compound  space group  system  functional  remark  result  expt.
Ta5Si3  Fmmm, no. 69  In at the Ta position (11-fold site), 1 in every 20 substituted  TM  -  electronic density of states near the Fermi level (within about 0.4 eV) 0.356 states/eV per atom  -
Na5HF4  C2/m, no. 12  -  OFR2  doubtful: it includes the strain energy of another functional's geometry  E_form -2.21 eV per atom  -
ordered YNiAl0.5Ga1.5  Cm, no. 8  -  HSE06  -  longitudinal acoustic velocity (polycrystalline average) 5.223 km s⁻¹; aggregate shear-wave velocity VS 2.993 km s⁻¹; elastic Debye temperature θD 382.6 K  -
SnFeRuZr  F-43m, no. 216  -  r²SCAN  -  E_form -0.32 eV per atom  -
Au4Ta2Nb3Zr  Amm2, no. 38  -  HSE06  -  electronic density of states near the Fermi level (within about 0.4 eV) 0.524 states/eV per atom; ΔH_mix relative to Nb2TaAu2 (I4/mmm) and Zr2TaAu2 (I4/mmm) -0.116 meV atom⁻¹  -
ordered Ba0.5Ca0.5Pd5  Pmmm, no. 47  -  revTPSS  -  electronic density of states near the Fermi level (within about 0.4 eV) 0.867 states/eV per atom  -
V2Ni2O7  C2, no. 5  -  HSEsol  -  total spin moment ms of the cell 12 μB; max. atomic spin moment ms 1.735 μB  -
ZnTi2N  P6_3/mmc, no. 194  Au at the Ti position, 1 in every 16 substituted  HSE06  doubtful: it includes the strain energy of another functional's geometry  ΔE_sub 2.73 eV  -
MgSiSbAs  I2_12_12_1, no. 24  -  HSE06  -  lattice constant a 6.073 Å; b-axis length 6.218 Å; c-axis lattice parameter 11.25 Å; density 3.895 g/cm^3; ⟨dNN⟩ 2.498 Å; mean separation ⟨d⟩ between magnesium and its 4 closest neighbors 2.724 Å  -
Mg2LaPd2  I4/mmm  (100) surface, 8.2 Å film  optB88-vdW  doubtful: it includes the strain energy of another functional's geometry  surface energy 1.09 J/m2  -
Ta5Sb4(001) surface  I4/m, no. 87  7.0 Å thick film  HISS  doubtful: it includes the strain energy of another functional's geometry  surface energy 1.97 J/m2  -
BiCa  P4/mmm, no. 123  -  HSE06  -  electronic density of states near the Fermi level (within about 0.2 eV) 0.307 states/eV per atom; mean Fermi velocity ⟨vF⟩ 12.82 10⁵ m/s  -
Al2YLaO6  Imm2, no. 44  -  PBEsol  doubtful  hole effective mass mh* harmonically averaged over directions 1.020 m_e  -
CdTe(101) surface  P4_2/mnm, no. 136  11.9 Å thick film  PBEsol  -  computed band gap Eg 1.48 eV  bulk CdTe (phase not stated): band gap = 1.5 eV (bulk crystal)
Ga4Ca(100) surface  I4/mmm, no. 139  13.0 Å thick film  PBEsol+D3(BJ)  -  electronic density of states near the Fermi level (within about 0.2 eV) 0.321 states/eV per atom  -
SnRuLa3  P2_1/m, no. 11  -  EV93  -  electronic density of states near the Fermi level (within about 0.2 eV) 0.797 states/eV per atom  -
W3NbS8  Pm, no. 6  -  rev-vdW-DF2  -  electronic density of states near the Fermi level (within about 0.4 eV) 0.281 states/eV per atom  -
Al6P2AsSb3  P3m1, no. 156  -  PBEsol  -  lattice constant a 4.120 Å; c-axis lattice parameter 20.41 Å  -
Pb3Zr5  P6_3/mcm, no. 193  -  LAK  -  electronic density of states near the Fermi level (within about 0.4 eV) 0.630 states/eV per atom  -
RhRuMgSi  F-43m, no. 216  Sn at the Si position, 1 in every 8 substituted  r2SCAN+SOC  -  ΔE_sub 1.21 eV  -
BaAlGaO4  P63  -  PBEsol  -  electron effective mass 0.41 m_e  -
Li2Pb2S3  C2/m  -  GAM  -  electron effective mass 0.36 m_e  -
chalcopyrite MgSiAs2  I-42d  -  HISS  -  computed width of the largest electronic gap close to EF 2.061 eV; computed gap between the highest occupied and lowest unoccupied levels 2.061 eV  band gap = 1.83 eV
ZnCoRhMn  F-43m, no. 216  neutral Co-on-Mn antisite defect, 32-atom host supercell  PBEsol  -  electronic density of states near the Fermi level (within about 0.4 eV) 1.025 states/eV per atom; spin polarization P close to the Fermi level 28.41 %; total spin moment ms of the cell 28.1 μB; max. atomic spin moment ms 2.761 μB  -
Rh5NiMg5P  C2/m, no. 12  intermediate defect pair  r²SCAN  -  shortest Ni–Ni distance 3.482 Å  -
Ga5RuHf  P4/mmm, no. 123  neutral C interstitial, 28-atom supercell, referenced to the pure elements  mBEEF  doubtful: it includes the strain energy of another functional's geometry  formation energy E_f 1.53 eV  -
NbSiSb(100) surface  P4/nmm, no. 129  7.3 Å thick film  LDA  doubtful: it includes the strain energy of another functional's geometry  surface energy 1.93 J/m2  -
Mg3N2(10-10) surface  P6_3/mmc, no. 194  12.0 Å thick film  HSE06  -  surface energy 1.39 J/m2  -
Zn3S2Te  P3m1  (11-20) surface, 4.0 Å film  r²SCAN  -  surface energy 0.27 J/m2  -
Ag2Ba4O  P2_1/m, no. 11  -  r²SCAN  -  lattice constant a 7.766 Å; b-axis length 8.071 Å; c-axis lattice parameter 9.289 Å; density 4.658 g/cm^3; ⟨dNN⟩ 2.763 Å; cell angle beta (conventional cell) 107.0 °  -
CoTaGe  F-43m, no. 216  Ru at the Co position, 1 in every 8 substituted  r²SCAN  -  lattice constant a 5.705 Å; average distance from the dopant site to its 8 nearest neighbors 2.530 Å; per-atom volume change ΔV/V0 2.203 %  -
V3Cr4  R3m  (11-20) surface, 10.1 Å film  PBEsol  -  computed band gap Eg 0.00 eV  -